Simulation summary

We ran r²SCAN+D3(BJ) on CClN in I4mm and found that its average volume per atom is 23.4 Å³ per atom. Experimentally, CClN (Pmmn) has a volume of 21.63 Å³/atom (diffraction).
We ran LDA on RhIrGe4 in P4/mmm and found that its calculated VBM–CBM gap is 0.00 eV.
When OsTiSr2O6 in Fm-3m is calculated with r²SCAN, the average volume per atom is 12.1 Å³ per atom.
We ran WC on Gd3S2F4 in I4/mmm (+3% uniaxial strain along [001]) and found that its magnetization M is 2.26 μB per atom.
When VNbS4 in C2/m is calculated with rVV10, the average volume per atom is 18.9 Å³ per atom.
We ran r²SCAN on PbSi8C in R3m and found that its calculated VBM–CBM gap is 0.00 eV.
When W3TaS4Se4 in Imm2 is calculated with MS0, the electronic density of states near the Fermi level (within about 0.4 eV) is 0.275 states/eV per atom.
When CB4Cl6O in R3m (at 1 GPa) is calculated with HSE06+D3 (remark: without LO-TO splitting), the ω_max(Γ) is 2260 cm-1.
When Cr4InCuSe8 in F-43m (spins up-up-down-down) is calculated with GGA-PBEsol, the maximum atom-resolved spin moment is 2.786 μ_B and the total energy with respect to the solution started from parallel spins is 32.25 meV per Cr atom.
When S (sulfur) in P21/c (+1% biaxial strain in the (010) plane) is calculated with rev-vdW-DF2 (remark: doubtful), the CBM effective mass is 1.61 m0.
We ran PET-OMat-S (machine-learned potential) on B2 AlPt and found that its Hill-averaged shear modulus G_H is 31.22 GPa, its polycrystalline Young's modulus (Hill) is 88.59 GPa, its single-crystal elastic constant C11 is 191.5 GPa, its single-crystal elastic constant C12 is 176.7 GPa, its single-crystal elastic constant C44 is 72.55 GPa and its Poisson's ratio (Voigt–Reuss–Hill average) is 0.419.
When HgPb4Te5 in C2/m is calculated with HSE, the ρ is 8.295 g/cm3, the mean NN distance is 3.140 Å, the lattice parameter along the a axis is 15.08 Å, the lattice parameter b is 4.526 Å, the lattice constant c is 11.08 Å and the conventional unit-cell parameter β is 118.0 degrees.
We ran LDA on RuCuP in F-43m and found that its formation energy per atom is -0.28 eV/atom.
When TiCr2NbO8 in C222 (at 6 GPa) is calculated with v2-sregTM, the magnetization M is 0.42 μB per atom.
We ran TASK on Au2AgK2FrSb2 in C2/m and found that its m_h* (harmonic average over directions) is 0.507 m0 and its median photon energy hν for optical transitions is 3.953 eV.
When gahnite (zinc aluminate) (+4.5% shear strain between [001] and [110]) is calculated with LDA, the CBM effective mass is 0.35 m0.